DFT results

colquiriite-type AlF$_{6}$LiSr
functional: PBE+D3
B$_{0}$: 62 GPa

AlB2-type B$_{2}$Sc
functional: LDA
B$_{0}$: 212 GPa
experiment: bulk modulus = 196 GPa (powder, high-pressure X-ray diffraction)

rhodochrosite (MnCO3)
functional: HSE06+D3
remark: D3 may have made this false
B$_{0}$: 115 GPa
experiment: bulk modulus = 114 GPa (rhodochrosite, 300 K)

Rh
functional: HSEsol
B$_{0}$: 322 GPa
experiment: bulk modulus = 270 GPa (fcc, 293 K, adiabatic)

fcc Ca in Fm$\bar{3}$m
functional: PBE+D3
B$_{0}$: 18 GPa
experiment: bulk modulus = 17.6 GPa

palmierite-type O$_{8}$P$_{2}$Sr$_{3}$
functional: revTPSS
B$_{0}$: 91 GPa
experiment: bulk modulus = 89.5 GPa (powder, room-temperature synchrotron XRD in multianvil press to 20 GPa)

strontianite (CO$_{3}$Sr)
functional: PET-MAD, Reuss's bound at 300 K, on a structure that the potential relaxed and DFT didn't
B$_{0}$: 59 GPa
experiment: bulk modulus = 58 GPa (strontianite, diamond-anvil direct volume measurement)

YAlO3 in Pnma
functional: HSEsol
B$_{0}$: 220 GPa
experiment: bulk modulus = 192 GPa

B$_{4}$Fe$_{3}$GdO$_{12}$ in R32
functional: r2SCAN+D4, Reuss's bound, as under hydrostatic pressure
B$_{0}$: 174 GPa

hexagonal close-packed Y
functional: B3LYP
B$_{0}$: 40 GPa
experiment: bulk modulus = 40 GPa (hcp, equation of state fit)

BaF$_{4}$Mg in Cmc2$_{1}$
functional: PET-OMat, Reuss's bound at 300 K, on a structure that the potential relaxed and DFT didn't
B$_{0}$: 52 GPa
experiment: bulk modulus = 60.65 GPa (orthorhombic, 293 K, adiabatic, Hill average of single-crystal constants, ultrasonic pulse)

ClCrO in Pmmn
functional: PBE0
B$_{0}$: 27 GPa
experiment: bulk modulus = 29 GPa (orthorhombic FeOCl-type layered ambient phase, single crystal, single-crystal x-ray diffraction in diamond anvil cell)

rhombohedral Sb in R-3m
functional: r2SCAN+D3, Reuss's bound, as under hydrostatic pressure
B$_{0}$: 36 GPa
experiment: bulk modulus = 40.4 GPa (piston-cylinder compression)

rock-salt FRb
functional: optB86b-vdW
B$_{0}$: 30 GPa
experiment: bulk modulus = 26.7 GPa (ultrasonic)

coloradoite (HgTe)
functional: HSE06+D3
B$_{0}$: 48 GPa
experiment: bulk modulus = 42.3 GPa (zincblende)

CGeV$_{2}$ MAX phase
functional: HSE06+D3
B$_{0}$: 241 GPa
experiment: bulk modulus = 165 GPa (MAX phase)

AlN
functional: vdW-DF3-opt2
B$_{0}$: 199 GPa
experiment: bulk modulus = 201 GPa

zircon-type CeO$_{4}$V
functional: r2SCAN0, Reuss's bound, as under hydrostatic pressure
B$_{0}$: 121 GPa
experiment: bulk modulus = 112 GPa (powder, high-pressure XRD)

delta-Ni$_{2}$Si
functional: LDA
B$_{0}$: 235 GPa
experiment: bulk modulus = 147 GPa (Pbnm, third-order Birch-Murnaghan fit to 75 GPa, X-ray diffraction)

alpha-AgGaO2 in R-3m
functional: revPBE
B$_{0}$: 126 GPa
experiment: bulk modulus = 169 GPa (3-layer polytype, powder, synchrotron XRD to 9.7 GPa)

CoP$_{3}$ in Im$\bar{3}$
functional: r2SCAN0
B$_{0}$: 160 GPa
experiment: bulk modulus = 152 GPa (skutterudite)

TeZn
functional: r2SCAN+D4
B$_{0}$: 51 GPa
experiment: bulk modulus = 51 GPa

delafossite CoO$_{2}$Pd in R$\bar{3}$m
functional: HSEsol, Reuss's bound, as under hydrostatic pressure
B$_{0}$: 247 GPa
experiment: bulk modulus = 224 GPa (delafossite, 3rd-order Birch-Murnaghan fit, high-pressure XRD)

GaP
functional: HSE06+D3
B$_{0}$: 95 GPa
experiment: bulk modulus = 88.2 GPa (300 K, from measured elastic constants)